| Crystal | Space group | Method | Volume [Å³/atom] | expt. |
|---|---|---|---|---|
| La2MoO6 | C2/c | DFT (r2SCAN) | 14.8 | La2MoO6 (I-42m): volume 14.85 Å³/atom (diffraction) |
| orthorhombic ditungsten carbide | - | DFT (r2SCAN) | 12.4 | - |
| Zn5AgCa2 | Cmcm, no. 63 | DFT (r2SCAN) | 19.9 | - |
| SnInMg4 | P4/mmm, no. 123 | DFT (r2SCAN) | 25.9 | - |
| Co12Ge4C | P4/mmm, no. 123 | DFT (r2SCAN) | 11.2 | - |
| Ho4Na5Si4O16F | I-4, no. 82 | DFT (r2SCAN) | 11.8 | - |
| GaInZnSe3S | P1, no. 1 | r2SCAN+rVV10 | 24.7 | - |
| SrCaIrO6 | P-31c | DFT (r2SCAN) | 15.1 | - |